crystal	space group	case	theory	remark	net magnetization [Bohr magnetons per atom]	experiment
PbMn2I6	C2/m, No. 12	-	PBEsol+SOC	-	1.11	-
Sr6AlFeO2	Fm-3m	-	LDA	-	0.00	-
MnGaSn	I4mm, No. 107	-	TASK	not the ground state	1.02	-
HfVF6	Fm-3m, No. 225	-	LDA	-	0.38	-
VSnS3Se	P3m1, No. 156	on the lattice of VPtS3Se	HSE06+D3(BJ)	-	0.17	-
Pt3Co	Pm-3m	-	vdW-DF-cx	-	0.71	saturation moment per atom 0.7 μB
KOsF6 (potassium hexafluoroosmate(V))	R-3, No. 148	-	AM05	-	0.38	-
WV2S5Te	Cm, No. 8	on the lattice of WMo2S5Te	HISS	-	0.22	-
Ca2FeO2F2	I4/mmm, No. 139	-	LDA+U	-	0.57	-
GdOF (gadolinium oxide fluoride)	P4/nmm, No. 129	-	HSE	-	2.33	-
GdIr2Ga2	I4/mmm, No. 139	+2% uniaxial strain along [001]	WC	-	1.42	-
SrCr2C2	I4/mmm, No. 139	-1% biaxial strain in the (001) plane	r2SCAN+SOC	-	0.76	-
B19 TiAu martensite	-	+1.5% biaxial strain in the (001) plane	LDA	-	0.23	-
SrMn2H6	P6/mmm, No. 191	-	GGA-PBEsol	-	0.71	-
alpha-bismuth iron oxide	-	+1% biaxial strain in the (10-10) plane	MS-B86bl	-	0.00	BiFeO3 (perovskite): saturation moment per atom 0.01 μB (in a saturating field, 5 K, weak ferromagnetism of canted antiferromagnet, epitaxial film, SQUID magnetometry)
Zr6Cr3IrPt2	Cmmm, No. 65	-	BLYP	-	0.15	-
CrC	Fm-3m	-	LDA (VWN)	-	0.50	-
CsKBaMnBr6	P3m1, No. 156	-	HSE	-	0.50	-
hexagonal gadox	P-3m1, No. 164	-	HISS	-	2.80	-
FeCu5Pt2	I4/mmm, No. 139	-	rev-vdW-DF2	not the ground state	0.46	-
FeTaSe3	P21/m, No. 11	-	rev-vdW-DF2	not the ground state	0.48	-
NdCuP2	I-4m2, No. 119	-	GGA-PBEsol	-	0.80	-
NiSc2S4	C2/m, No. 12	-	BEEF-vdW	not the ground state	0.00	-
ScNiBi	F-43m, No. 216	on the lattice of YNiBi	LDA	-	0.00	-
MnFe2Pd3	P4/mmm, No. 123	on the lattice of MnFe2Co3	MS1	-	1.81	-
L10 FePt	P4/mmm	-	optB88-vdW	-	1.57	net moment 1.7 μB/atom
BaInFeF6	P3m1, No. 156	-	r²SCAN	-	0.56	-
GdGaO3 (gadolinium orthogallate)	R-3c, No. 167	-	GGA-PBEsol	-	1.40	-
MnPb2	I4/mcm, No. 140	+4.5% shear strain between [110] and [001]	HSE	-	0.00	-
NbAgCo4	F-43m, No. 216	-	TM	doubtful	0.68	-
Ni2AuAg	Fm-3m	-	LDA (VWN)	-	0.09	-
Fe5Ga	C2/m, No. 12	+2.4% uniaxial strain along [010]	HSE	-	2.34	-